compound	symmetry	system	method	volume [Å³/atom]	lab value
ZrRhPdAu	Pmmm	-1.6% uniaxial strain along [010]	r2SCAN	16.2	-
tetragonal diruthenium trisilicide	No. 139	-	SevenNet-l3i5 (machine-learned potential)	13.0	Ru2Si3 (P-4c2): volume 13.47 Å³/atom (diffraction)
rhombohedral RbGdO2	No. 166	-	HSE12s	20.2	volume 17.79 Å³/atom (diffraction)
rocksaline MoMgN2	-	pressurized to 12 GPa	PET-OMAD-S (machine-learned potential)	9.2	MoMgN2 (P63/mmc) at ambient pressure: volume 9.68 Å³/atom (298 K, diffraction)
monoclinic GeSn4C	No. 8	pressurized to 1.5 GPa	r2SCAN	25.1	-
tetragonal Pt3YP	No. 99	-	mBEEF	16.9	-
rhombohedral Al2InScN4	No. 166	-	LDA	9.9	-
cubic Tl2SiF6	Fm-3m	-	LDA	15.1	-
BaPdP	P-6m2	-	HSE06	24.3	-
tetragonal TaZrScO6	No. 102	-	r2SCAN	12.2	-
AuBiS2	R-3m	-	r2SCAN	28.6	-
monoclinic Zn2CdSeTe2	No. 3	uniaxial strain ∥ [010]: -1.2%	PBEsol	24.9	-
tetragonal LaSi2Al2	No. 139	-	PET-MAD-S 1.6 (machine-learned potential)	19.0	-
B19 IrW	-	under biaxial strain of -1.5% in the (100) plane	PET-OMat-S (machine-learned potential)	14.9	unstrained IrW (Pmma): volume 14.78 Å³/atom (diffraction)
Ge3Si	Pmma	+1.5% biaxial strain in the (010) plane	r2SCAN	22.6	-
rhombohedral AlScBi2O6	No. 146	under biaxial strain of +1.5% in the (0001) plane	PBEsol	12.5	-